HISS predicts that Pt at the Ni position (Pt$_{\mathrm{Ni}}$) in NiC$_{2}$N$_{2}$S$_{2}$ in C2/m, no. 12 (1 in every 4 substituted) has a calculated largest gap near E$_{F}$ of 3.167 eV, a calculated highest occupied to lowest unoccupied eigenvalue gap of 3.167 eV, a net magnetic moment of the simulation cell (spin only) of 6 Bohr magnetons and a maximum site-projected spin moment of 1.647 Bohr magnetons. As measured, undoped NiC2N2S2 (C2/m) has a band gap of 2.5 eV (powder, diffuse reflectance).